{"compound": "Al2IrO6", "space_group": "No. 150", "method": "r²SCAN", "ΔE_f [eV per atom]": -2.09}
{"compound": "Y4Sb2O", "space_group": "I4/mmm", "method": "r²SCAN", "ΔE_f [eV per atom]": -1.63}
{"compound": "RaMo3Te3", "space_group": "No. 176", "method": "r2SCAN+rVV10", "ΔE_f [eV per atom]": -0.70}
{"compound": "Nd2O3", "space_group": "No. 206", "method": "r²SCAN", "ΔE_f [eV per atom]": -3.64, "measured": "Nd2O3 (A-type hexagonal, P-3m1): formation enthalpy = -1810 kJ/mol (298 K)"}
{"compound": "AsN", "space_group": "No. 198", "method": "r2SCAN+rVV10", "ΔE_f [eV per atom]": 0.27}
{"compound": "La2Al2Ge", "space_group": "No. 63", "method": "r²SCAN", "ΔE_f [eV per atom]": -0.73}
{"compound": "Ba2Si", "space_group": "No. 62", "method": "r2SCAN+rVV10", "ΔE_f [eV per atom]": -0.47, "measured": "formation enthalpy = -107 kJ/mol, or -0.371 eV/atom (powder, Knudsen effusion vapour pressures)"}
{"compound": "BaTi4(PO4)6", "space_group": "R-3", "method": "HSE", "ΔE_f [eV per atom]": -2.77}
{"compound": "Ca3SnTe4", "space_group": "No. 123", "method": "r2SCANh", "ΔE_f [eV per atom]": -1.53}
{"compound": "B2O3-I", "method": "r2SCAN+rVV10", "ΔE_f [eV per atom]": -2.58, "measured": "formation enthalpy = -1272.8 kJ/mol (hexagonal, 298 K)"}
{"compound": "Ca3Nb2O8", "space_group": "No. 12", "method": "r²SCAN", "ΔE_f [eV per atom]": -3.12}
{"compound": "ErSbO4", "space_group": "No. 2", "method": "r²SCAN", "ΔE_f [eV per atom]": -2.67}